Calculated properties

PbSiS4 (I-4, No. 82)
functional: PBEsol
unit cell dimension a: 5.690 Å
lattice parameter c: 9.426 Å
mass density: 3.956 g/cm3
average distance from each atom to its closest neighbor: 2.193 Å
smallest first-neighbour distance of lead: 2.536 Å
longest Pb bond length in the first coordination shell: 2.536 Å

orthorhombic tungsten diphosphide, -1.2% uniaxial strain along [100]
functional: PET-OMAD-S (machine-learned potential)
elastic strain energy: 1.514 meV/atom
uniaxial stress (tension positive): -2.769 GPa

WMoO6 (P2_1, No. 4)
functional: r2SCAN
remark: doubtful
electron band mass: 0.49 m_e

SiGe (Cm, No. 8)
functional: optB88-vdW
theoretical band gap: 0.60 eV
observed: Si0.5Ge0.5 (alloy, amorphous): optical gap = 1.45 eV (film, hydrogenated a-Si,Ge:H, about 50 at.% Ge, glow discharge, Tauc plot)

rock salt vanadium(II) oxide
functional: PBE
cell volume per atom: 9.1 Å³/atom
observed: volume = 8.74 Å³/atom (diffraction)

A15 Nb3Ga, +1.5% uniaxial strain along [001]
functional: PET-OMAD-S (machine-learned potential)
elastic strain energy: 1.989 meV/atom
uniaxial stress (tension positive): 2.452 GPa

CSi5N8 (F-43m)
functional: PBEsol
mass density: 4.050 g/cm3
average distance from each atom to its closest neighbor: 1.724 Å
unit cell dimension a: 7.570 Å
average nearest-neighbor distance at the 4-coordinate C site: 1.632 Å

Sr2HfPbO6 (P4/mmm, No. 123)
functional: PBE
formation energy: -2.49 eV atom⁻¹

Ta4InAlC2 (P-6m2, No. 187)
functional: PBEsol
formation energy: -0.51 eV atom⁻¹

TaWGe (P3m1)
functional: LAK
cell volume per atom: 17.8 Å³/atom

Ta2NbWMo2 (Cmm2, No. 35), +1% biaxial strain in the (100) plane, other dimensions held
functional: SevenNet-l3i5 (machine-learned potential)
elastic strain energy: 5.276 meV/atom
⟨σ∥⟩ (tension positive): 4.830 GPa

HfSSe (P3m1, No. 156)
functional: rVV10
unit cell dimension a: 3.730 Å
lattice parameter c: 6.031 Å
mass density: 6.616 g/cm3
average distance from each atom to its closest neighbor: 2.614 Å